First-principles data

When In3P2Sb [I-4m2] is calculated with LDA, the lowest ω$_{opt}$(Γ) (< 0 if imaginary) is 40.88 cm-1.
We ran PBE on NaAlH4 [I41/a] (-3% biaxial strain in the (001) plane) and found that its lowest ω$_{opt}$(Γ) (< 0 if imaginary) is 109.7 cm-1, its mean high-frequency relative permittivity is 3.288, its polarization-averaged long-wavelength refractive index is 1.813 and its birefringence (n$_{e}$ − n$_{o}$) is 0.055.
When MnFePtNi [P4mm] is calculated with PBEsol, the lowest ω$_{opt}$(Γ) (< 0 if imaginary) is 107.0 cm-1.
We ran PBEsol on Al2AsSb [Pmm2] and found that its lowest ω$_{opt}$(Γ) (< 0 if imaginary) is 60.59 cm-1.
When Ba$_{2}$PCl [R$\bar{3}$m] ([1$\bar{1}$00] axis strained uniaxially by +1.5%) is calculated with PET-OMat-S (machine-learned potential), the lowest ω$_{opt}$(Γ) (< 0 if imaginary) is 67.66 cm-1.
When Rh$_{3}$Si$_{2}$ [P$\bar{3}$m1] is calculated with PBEsol, the lowest ω$_{opt}$(Γ) (< 0 if imaginary) is 175.4 cm-1.
When SbAgF$_{4}$ [R$\bar{3}$m] is calculated with SevenNet-0 (machine-learned potential), the lowest ω$_{opt}$(Γ) (< 0 if imaginary) is -184.1 cm-1.
We ran PET-MAD-S 1.6 (machine-learned potential) on Na6SbBi [P-6m2] (+2% uniaxial strain along [0001], other dimensions held) and found that its lowest ω$_{opt}$(Γ) (< 0 if imaginary) is 46.22 cm-1.
When SrInMnO$_{4}$ [I4mm] is calculated with CHGNet 0.3.0 (machine-learned potential) (remark: not the ground state), the lowest ω$_{opt}$(Γ) (< 0 if imaginary) is -174.1 cm-1.
We ran PET-OMat-S (machine-learned potential) on HfZr5N6 [P-6m2] and found that its lowest ω$_{opt}$(Γ) (< 0 if imaginary) is 68.94 cm-1.
We ran r2SCAN+D3(BJ) on rutile titanium dioxide (+1% (001) biaxial strain) and found that its lowest ω$_{opt}$(Γ) (< 0 if imaginary) is 67.63 cm-1, its mean high-frequency relative permittivity is 6.950, its polarization-averaged long-wavelength refractive index is 2.636 and its birefringence (n$_{e}$ − n$_{o}$) is 0.250. In the lab, unstrained TiO2 (P42/mnm) shows an electronic permittivity of 6.34 (average over crystal directions). In the lab, unstrained TiO2 (rutile, P42/mnm) shows a refractive index of 2.75 (visible light) and a size of the birefringence of 0.287 (mean value).
When InBNP [P$\bar{6}$m2] is calculated with PBE+D3, the lowest ω$_{opt}$(Γ) (< 0 if imaginary) is -140.4 cm-1.
We ran PBEsol on cubic potassium hexafluorosilicate ([111] axis strained uniaxially by +1.5%) and found that its lowest ω$_{opt}$(Γ) (< 0 if imaginary) is 33.83 cm-1, its mean high-frequency relative permittivity is 1.912, its polarization-averaged long-wavelength refractive index is 1.383 and its birefringence (n$_{e}$ − n$_{o}$) is 0.000. Experimentally, unstrained K2SiF6 (I1_1 type, Fm-3m) has a refractive index of 1.3391 (at 589 nm).
When Cu2GaScO4 [P-3m1] is calculated with PBEsol, the lowest ω$_{opt}$(Γ) (< 0 if imaginary) is 42.96 cm-1 and the mean high-frequency relative permittivity is 6.064.
We ran PET-OMat-S (machine-learned potential) on GaY$_{2}$BN$_{4}$ [Pm] and found that its lowest ω$_{opt}$(Γ) (< 0 if imaginary) is -414.1 cm-1.
We ran PBE+D3(BJ) on 1T-SnSe2 [P-3m1] (+1.5% shear strain between [1-100] and [11-20]) and found that its lowest ω$_{opt}$(Γ) (< 0 if imaginary) is 122.7 cm-1.
We ran EAM (force field) on Mg$_{7}$Zr [Fm$\bar{3}$m] and found that its lowest ω$_{opt}$(Γ) (< 0 if imaginary) is 94.69 cm-1.
When GaAlNSb [P3m1] is calculated with r2SCAN (remark: doubtful: differences from other cells or methods may come from unequal k-meshes, smearings or other settings), the lowest ω$_{opt}$(Γ) (< 0 if imaginary) is 66.02 cm-1.
We ran SevenNet-l3i5 (machine-learned potential) on Sr$_{2}$TiPbO$_{6}$ [Fm$\bar{3}$m] and found that its lowest ω$_{opt}$(Γ) (< 0 if imaginary) is -166.1 cm-1.
When Na$_{2}$LiAs$_{3}$S$_{6}$ [P2/m] is calculated with PET-MAD-S 1.6 (machine-learned potential), the lowest ω$_{opt}$(Γ) (< 0 if imaginary) is -362.4 cm-1.
We ran MACE-MPA-0 (machine-learned potential) on Ca$_{6}$SnSiN$_{2}$ [Fm$\bar{3}$m] and found that its lowest ω$_{opt}$(Γ) (< 0 if imaginary) is -25.58 cm-1.
We ran PBEsol on MgCdTe$_{2}$ [I$\bar{4}$2d] and found that its lowest ω$_{opt}$(Γ) (< 0 if imaginary) is 39.37 cm-1 and its mean high-frequency relative permittivity is 6.906.
We ran PBE on Cu2SnPd [P-6m2] and found that its lowest ω$_{opt}$(Γ) (< 0 if imaginary) is 72.11 cm-1.
When AgO$_{4}$I [I$\bar{4}$2m] (+2% equibiaxial strain in (001), other strain components zero) is calculated with vdW-DF, the lowest ω$_{opt}$(Γ) (< 0 if imaginary) is 61.82 cm-1.